First-principles data

Formula	Space group	System	Functional	Remark	Formation energy [eV per atom]	lab value
L10 FeNi	-	-	SCAN	doubtful: it includes the strain energy of another functional's geometry	-0.15	-
tetragonal manganese copper nitride	P-4m2, no. 115	-	MACE-MPA-0 (machine-learned potential)	doubtful	-0.17	-
tetragonal Zr2CaSrO6	P4/mmm, no. 123	-	PBE+rVV10L	doubtful: it includes the strain energy of another functional's geometry	-3.28	-
monoclinic Ni3RuGe2Si2	Pm, no. 6	-	PBEsol	-	-0.48	-
trigonal TaGeSi	P3212, no. 153	-	PBEsol	-	-0.41	-
trigonal Zr5Hf3N8	P3m1, no. 156	-	MACE-MPA-0 (machine-learned potential)	-	-1.73	-
monoclinic cadmium metastannate	C2/m, no. 12	-	PBEsol	doubtful: it includes the strain energy of another functional's geometry	-1.40	-
orthorhombic stannous oxide	Cmce, no. 64	-	rev-vdW-DF2	-	-1.33	SnO (P4/nmm): formation enthalpy -285.8 kJ/mol, or -1.481 eV/atom (298 K, Barin thermochemical tables)
rhombohedral Al2In3As5	R3m, no. 160	-	r²SCAN	-	-0.46	-
monoclinic TlV7O12	C2/m, no. 12	-	PBE+U	-	-2.26	-
CuAuO4Br2	-	sheet	SevenNet-0 (machine-learned potential)	-	-0.13	-
rutile stannic oxide	P42/mnm, no. 136	-	PBE	-	-1.42	formation enthalpy -138 kcal/mol (298 K)
tetragonal CuSnCd2O4	P4mm, no. 99	-	MACE-MPA-0 (machine-learned potential)	doubtful: it relaxed to a cell whose proportions differ from the given one's by over 8%	-0.96	-
orthorhombic caesium oxide	Pnma, no. 62	-	PBEsol	-	-1.01	Cs2O (R-3m): formation enthalpy -345.9 kJ/mol (298 K, thermochemical tables)
rhombohedral Zr2MgPbO6	R3m, no. 160	-	PBEsol	-	-2.72	-
MoAl2	I41/amd	-	PET-OMAD-S (machine-learned potential)	-	-0.16	-